Calculations on wurtzite GaN (space group P63mc) (on the r2SCAN structure) with HSE06 (remark: on the structure from r²SCAN) yield an ion-clamped dielectric constant of 5.13. When it is measured, the electronic permittivity is 5.3.
Calculations on tetragonal Co2B (space group I4/mcm) with PBE yield a spin contribution to the Co magnetic moment of 1.08 μB. Measurements on it find an ordered moment of 0.8 μB (tetragonal CuAl2-type, for Co).
Calculations on rhombohedral CsGeBr3 with optB86b-vdW yield an a-axis lattice constant of 7.824 Å and a unit-cell edge length c of 9.770 Å. In experiments on CsGeBr3 (R3m), a = 7.905, c = 9.976 Å (powder X-ray diffraction).
With r2SCAN+D4, we obtain for magnetite (Fe3O4) (space group Fd-3m) a spin contribution to the Fe magnetic moment of 3.63 μB. Experiment gives Fe3O4 (Fd-3m) an ordered moment of 3.7 μB (powder, for Fe, 298 K, B (octahedral) site, room temperature uncertain).
With r2SCAN, we obtain for pyrope (Mg3Al2Si3O12) a G_iso of 93.7 GPa, an isotropic Young's modulus of 239 GPa, an isotropic Poisson's ratio of 0.273, a stiffness matrix element C11 of 302 GPa, a stiffness matrix element C12 of 112 GPa and a stiffness matrix element C13 of 112 GPa. Measurements on it find a shear modulus of 89.6 GPa (pyrope), a Poisson's ratio of 0.27 (pyrope, 298 K), a C11 of 296.2 GPa (pyrope, garnet, single crystal, 298 K) and a C12 of 111 GPa (pyrope, single crystal, 298 K, adiabatic).
With revPBE+D3, we obtain for orthorhombic HgCdSBr (space group Cmmm) a formation energy of -0.25 eV per atom.
Calculations on omeiite (OsAs2) with rVV10 yield an a-axis lattice constant of 5.529 Å, a cell length b of 6.326 Å and a unit-cell edge length c of 3.094 Å. Measurements on it find a = 5.412, b = 6.19, c = 3.013 Å (diffraction, on the paper's own axes).
With optB86b-vdW, we obtain for orthorhombic Si2ON2 (space group Cmc21) a G_iso of 92.3 GPa, an isotropic Young's modulus of 218 GPa, an isotropic Poisson's ratio of 0.179, a stiffness matrix element C11 of 276 GPa, a stiffness matrix element C12 of 57.5 GPa and a stiffness matrix element C13 of 39.2 GPa. In the lab, it shows a shear modulus of 100 GPa (ceramic, extrapolated to zero porosity, MgO additive, ultrasonic phase comparison), a Young's modulus of 230 GPa (ceramic, extrapolated to zero porosity, MgO additive, ultrasonic phase comparison) and a Poisson's ratio of 0.2 (polycrystal, 100% dense, ultrasonic pulse-echo overlap and resonance).
With LDA, we obtain for half-Heusler MnNiSb a spin contribution to the Mn magnetic moment of 3.42 μB and a spin contribution to the Ni magnetic moment of 0.36 μB. In experiments on MnNiSb (F-43m), the ordered moment is 3.85 μB (half-Heusler, for Mn, spin moment only, XMCD sum rules) and the ordered moment is 0.19 μB (for Ni, at 15 K, by polarised neutron scattering).
With HISS, we obtain for Ce15B8N25 (space group R-3c) (on the r2SCAN structure) a calculated energy band gap of 1.13 eV.
Calculations on alpha-Al2O3 (space group R-3c) (on the r2SCAN structure) with HSE06 with spin-orbit coupling yield a calculated energy band gap of 8.10 eV. In the lab, it shows a band gap of 8.8 eV.
Calculations on tetragonal TiRh with revPBE yield a longitudinal acoustic velocity (v_L) of 5.47 km/s, a speed of sound (shear) of 2.42 km/s and a θ_Debye of 327 K. Measurements on TiRh (phase not stated) find a Debye temperature of 383 K (calorimetric).
Calculations on kyawthuite (BiSbO4) (space group C2/c) with RPBE yield an atomic volume of 14.5 A^3/atom. Measurements on it find a volume of 12.86 Å³/atom (293 K, diffraction).
With PBE, we obtain for cubic NiCr2O4 (space group Fd-3m) an atomic volume of 10.3 A^3/atom. In experiments on it, the volume is 10.24 Å³/atom (302 K, diffraction).
Calculations on NaCl-type GdAs with HSEsol yield an a-axis lattice constant of 5.831 Å. As measured, it has a = 5.862 Å (298 K).
With SCAN, we obtain for cubic SmRh2 (space group Fd-3m) an atomic volume of 17.7 A^3/atom. Experimentally, it has a volume of 17.86 Å³/atom (diffraction).